As measured, GeTe (R3m) has a Poisson's ratio of 0.27 (resonant ultrasound spectroscopy at room temperature), a longitudinal speed of sound of 2.98 km/s (polycrystal, 300 K, resonant ultrasound), a transverse speed of sound of 1.8 km/s (polycrystal, resonant ultrasound spectroscopy) and a Debye temperature of 205 K (trigonal, distorted NaCl, calorimetric, 3-D Debye fit to heat capacity, 50 K to room temperature). DFT (PBEsol) predicts that α-GeTe in R3m has a stiffness matrix element C33 of 57.21 GPa, a stiffness matrix element C44 of 40.99 GPa, a polycrystalline Poisson's ratio ν (Hill average) of 0.200, a speed of sound (longitudinal, polycrystalline) of 3.734 km s⁻¹, a vt (polycrystal) of 2.286 km s⁻¹ and a θD from the mean sound velocity of 253.2 K. rVV10 predicts that tungstenite (tungsten disulfide) in P6₃/mmc has a stiffness matrix element C33 of 57.36 GPa, a stiffness matrix element C44 of 14.35 GPa and a polycrystalline Poisson's ratio ν (Hill average) of 0.233. rev-vdW-DF2 gives TiTaS4 in P-3m1 a stiffness matrix element C33 of 52.25 GPa, a stiffness matrix element C44 of 17.85 GPa and a polycrystalline Poisson's ratio ν (Hill average) of 0.204. DFT (PBE) gives defect chalcopyrite cadmium gallium telluride a stiffness matrix element C33 of 40.02 GPa, a stiffness matrix element C44 of 21.53 GPa, a polycrystalline Poisson's ratio ν (Hill average) of 0.248, a speed of sound (longitudinal, polycrystalline) of 2.911 km s⁻¹, a vt (polycrystal) of 1.686 km s⁻¹ and a θD from the mean sound velocity of 172.5 K. DFT (PBE) gives LaNaO₆Ti₂ in P4/mmm a stiffness matrix element C33 of 309.4 GPa and a stiffness matrix element C44 of 81.80 GPa. DFT (PBEsol) gives Ti3Ta3Al2C4 in P-3m1 a stiffness matrix element C33 of 331.6 GPa and a stiffness matrix element C44 of 156.3 GPa. DFT (PBEsol) predicts that hafnium germanate in P4̄2₁m has a stiffness matrix element C33 of 477.3 GPa, a stiffness matrix element C44 of 117.1 GPa, a polycrystalline Poisson's ratio ν (Hill average) of 0.279, a speed of sound (longitudinal, polycrystalline) of 6.861 km s⁻¹, a vt (polycrystal) of 3.799 km s⁻¹ and a θD from the mean sound velocity of 568.7 K. PW91 predicts that SSeZn₂ in P4/mmm has a stiffness matrix element C33 of 139.7 GPa and a stiffness matrix element C44 of 42.82 GPa.